[PBE] Sn2SSe (#166), fixed Pb2SSe cell: Voigt–Reuss–Hill shear modulus = 25.49 GPa, E_VRH = 61.92 GPa, elastic stiffness c11 = 67.89 GPa, elastic stiffness c12 = 17.82 GPa, elastic stiffness c13 = 22.79 GPa, elastic stiffness c33 = 62.54 GPa
[r²SCAN] Ge (Ia-3) (remark: doubtful: it includes the strain energy of another functional's geometry): E − E_lonsdaleite = 143.5 meV/atom
[PBE] Sn2HfGeN4 (#8): calculated smallest direct gap = 1.577 eV
[PBEsol] Pb3HfTi2O9 (#35): E_form = -2.5 eV/atom
[r²SCAN] auricupride (AuCu3), fixed PdCu3 cell: isotropic Poisson ratio (VRH) = 0.359, longitudinal sound velocity vl (polycrystalline) = 4.740 km/s, aggregate shear-wave velocity VS = 2.225 km/s, Debye temperature derived from elastic moduli = 321.8 K [experimental value: unstrained AuCu3 (ordered L1_2, Pm-3m): Debye temperature 285 K (calorimetric)]
[r²SCAN] Sr2ZrSnO6 (#124): cell volume per atom = 14 A^3/atom
[PBEsol] KSbF6 (P42/mcm), at 10 GPa: cell length a = 4.953 Å, cell length c = 8.749 Å, volumetric mass density = 4.253 g cm⁻³, nearest-neighbor distance averaged over all atoms = 1.941 Å, shortest bond length from Sb to its first coordination sphere = 1.876 Å, maximum first-shell bond length around antimony = 1.909 Å [experimental value: KSbF6 (P42/mcm) at ambient pressure: a = 5.16, c = 10.07 Å (single crystal, single-crystal X-ray diffraction); KSbF6 (cubic, Ia-3) at ambient pressure: density 3.457 g/cm³]
[PBEsol] RuCo2NiSi8 (#65), at 5 GPa: maximum first-shell bond length around silicon = 2.941 Å, volume change = -2.501 %
[MACE-MPA-0 (machine-learned potential)] Pd3Au3Al2 (#166): B0 = 104 GPa
[PET-OMat-S (machine-learned potential)] Ta2TiVC4 (#47), (010)-plane biaxial strain: -1.6%: strain energy = 11.86 meV/atom, average of the two in-plane principal stresses (tension taken as positive) = -11.74 GPa
[PBEsol] NbVCSi (R3m): D(E) averaged from about 0.2 eV below to about 0.2 eV above EF = 0.908 states/eV per atom, mean carrier speed at the Fermi energy = 3.482 10⁵ m/s
[PBEsol] Fe2PtNi2 (Cm), +3% biaxial strain in the (001) plane, other dimensions held: nearest-neighbor distance averaged over all atoms = 2.513 Å, shortest bond length from Ni to its first coordination sphere = 2.472 Å, maximum first-shell bond length around nickel = 2.682 Å
[PBEsol] HfTiS2Se2 (#5): aggregate shear-wave velocity VS = 1.298 km/s, Debye temperature derived from elastic moduli = 142.3 K
[AM05] InGaO3 (#8), applied [010]–[100] shear of +2.25%: me* = 0.15 m₀
[PBEsol] Zr4CN3 (#166), (10-10)-plane biaxial strain: +1.5%: cell volume per atom = 12 A^3/atom
[GW (G0W0@PBE)] MgZn2O3 (#156), at 16 GPa: calculated electronic band gap = 3.1 eV [experimental value: MgZn2O3 (alloy, P63mc): band gap 3.99 eV (film, optical transmission)]
[PBE+SOC] ReSSe, 2D sheet, fixed WSSe cell: D(E) averaged from about 0.2 eV below to about 0.2 eV above EF = 1.044 states/eV per atom
[PW91] HfVN2 (#187), (0001)-plane biaxial strain: +2.4%: D(E) averaged from about 0.2 eV below to about 0.2 eV above EF = 0.580 states/eV per atom, mean carrier speed at the Fermi energy = 3.016 10⁵ m/s
[PBEsol] rhombohedral BiFeO3 (R3c): cell length a = 5.545 Å, cell length c = 13.63 Å, volumetric mass density = 8.586 g cm⁻³, nearest-neighbor distance averaged over all atoms = 2.011 Å [experimental value: a = 5.575, c = 13.865 Å (polycrystal, 300 K, time-of-flight neutron diffraction), density 8.39 g/cm³ (polycrystal, X-ray)]
[PBE] karrooite (MgTi2O5), (001)-plane biaxial strain: +3%: strain energy = 21.09 meV/atom, average of the two in-plane principal stresses (tension taken as positive) = 9.525 GPa
[PBEsol] cinnabar-type CdTe: ΔE relative to the B1 phase = -41.77 meV/atom
[PET-OMat-S (machine-learned potential)] Ni8CO (#123), +2% uniaxial strain parallel to [001]: strain energy = 2.031 meV/atom, uniaxial stress (tension positive) = 2.892 GPa
[PBE] InGa3Al2P6 (#8), biaxially strained by +2.4% in the (100) plane, cell otherwise fixed: calculated electronic band gap = 1.1 eV
[optB86b-vdW] Ge2SiC (Cm): calculated electronic band gap = 0.0 eV